With optB88-vdW, we obtain for a two-dimensional (2D) nanosheet of 1T-HfS2 (layer count 1) a formation energy from the elements of -1.77 eV atom⁻¹.

With AM05, we obtain for PdCu5 (C2/m) (remark: doubtful: it includes the strain energy of another functional's geometry) a formation energy from the elements of -0.03 eV atom⁻¹.

With PET-OMAD-S (machine-learned potential), we obtain for Sb2PS2 (C2/m) a formation energy from the elements of -0.18 eV atom⁻¹.

Calculations on Mg2ZnHgSTe3 (Pmm2) with DFT-LDA yield a formation energy from the elements of -0.62 eV atom⁻¹.

With DFT (PBE), we obtain for CdHfO3 (R32) a formation energy from the elements of -2.50 eV atom⁻¹.

Calculations on Nb2Cd3Sb2P2 (Cmm2) with r2SCAN meta-GGA yield a formation energy from the elements of 0.03 eV atom⁻¹.

Calculations on Co2Cu2Al (I4/mmm) with DFT (PBE) yield a formation energy from the elements of -0.07 eV atom⁻¹.

Calculations on VNiP (F-43m) with PET-OMat-S (machine-learned potential) yield a formation energy from the elements of -0.30 eV atom⁻¹.

Calculations on TiRuNiAl (P4mm) with PET-OMat-S (machine-learned potential) yield a formation energy from the elements of -0.66 eV atom⁻¹.

In experiments on NiAs (P63/mmc), the formation enthalpy is -73.291 kJ/mol, or -0.37981 eV/atom (single crystal, 298.15 K). With DFT (PBE), we obtain for nickeline (NiAs) a formation energy from the elements of -0.26 eV atom⁻¹.

Calculations on SiGeO4 (I41md) with DFT (PBEsol) yield a formation energy from the elements of -2.28 eV atom⁻¹.

Calculations on YScAl4N6 (Cm) with SCAN (remark: doubtful: it includes the strain energy of another functional's geometry) yield a formation energy from the elements of -1.49 eV atom⁻¹.

Calculations on a two-dimensional (2D) nanosheet of Hf2TaNbSe8 with PET-OMat-S (machine-learned potential) yield a formation energy from the elements of -1.05 eV atom⁻¹.

Experiment gives CsCdBr3 (P63/mmc) a formation enthalpy of -743 kJ/mol (powder, 298.1 K, solution calorimetry). With PET-OMat-S (machine-learned potential), we obtain for CsCdBr3 (P63/mmc) a formation energy from the elements of -1.41 eV atom⁻¹.

Calculations on PdPtS2 (Pmm2) with DFT (PBEsol) yield a formation energy from the elements of -0.43 eV atom⁻¹.

With PET-OMat-S (machine-learned potential), we obtain for TaNbP2 (Cm) a formation energy from the elements of -0.96 eV atom⁻¹.

Calculations on Ba2SrHf2TiO9 (Cmmm) with DFT (PBEsol) yield a formation energy from the elements of -3.42 eV atom⁻¹.

With r2SCAN+rVV10, we obtain for InGa5Te6 (Cm) (remark: doubtful: it includes the strain energy of another functional's geometry) a formation energy from the elements of -0.41 eV atom⁻¹.

With PBE+D3, we obtain for SnGeBi4Te8 (Cm) (remark: doubtful: it includes the strain energy of another functional's geometry) a formation energy from the elements of -0.22 eV atom⁻¹.

With DFT (PBEsol), we obtain for AgTeSe2 (I4/mmm) a formation energy from the elements of -0.02 eV atom⁻¹.

Calculations on TiZrSn2S8 (C2/m) with SCAN (remark: doubtful: it includes the strain energy of another functional's geometry) yield a formation energy from the elements of -0.99 eV atom⁻¹.

Calculations on Al4BP5 (Cm) with SevenNet-0 (machine-learned potential) yield a formation energy from the elements of -0.48 eV atom⁻¹.

With DFT-LDA, we obtain for Sn3SSe5 (Cm) (remark: doubtful: it includes the strain energy of another functional's geometry) a formation energy from the elements of -0.37 eV atom⁻¹.

Calculations on NbMoSi3C5 (Cm) with PET-MAD-S 1.6 (machine-learned potential) yield a formation energy from the elements of 0.13 eV atom⁻¹.

Experimentally, PdS2 (Pbca) has a formation enthalpy of -81 kJ/mol, or -0.28 eV/atom (298 K, thermochemical tables). With PET-OMat-S (machine-learned potential), we obtain for cubic PdS2 a formation energy from the elements of -0.23 eV atom⁻¹.

Calculations on ZrCuSiAs (P4/nmm) with DFT (PBE) (remark: doubtful: it includes the strain energy of another functional's geometry) yield a formation energy from the elements of -0.61 eV atom⁻¹.

Measurements on Ti2N (P42/mnm) find a formation enthalpy of -397.4 kJ/mol (handbook value quoted as experimental). Calculations on δ′-Ti2N with PW91 (remark: doubtful: it includes the strain energy of another functional's geometry) yield a formation energy from the elements of -1.48 eV atom⁻¹.

Calculations on a sheet of GeBi2Te4 (R3m) (1 layer) with rev-vdW-DF2 yield a formation energy from the elements of -0.12 eV atom⁻¹.

Measurements on SnO2 (P42/mnm) find a formation enthalpy of -577.6 kJ/mol (298 K). With MACE-MPA-0 (machine-learned potential), we obtain for alpha-PbO2-type SnO2 (Pbcn) a formation energy from the elements of -1.81 eV atom⁻¹.

With PET-MAD-S 1.6 (machine-learned potential), we obtain for HfSiC2 (Cm) a formation energy from the elements of -0.23 eV atom⁻¹.

With PET-OMat-S (machine-learned potential), we obtain for RuNiPtAl3 (C2/m) a formation energy from the elements of -0.79 eV atom⁻¹.

With PBE+D3(BJ), we obtain for In5P3As2 (Cm) (remark: doubtful: it includes the strain energy of another functional's geometry) a formation energy from the elements of -0.19 eV atom⁻¹.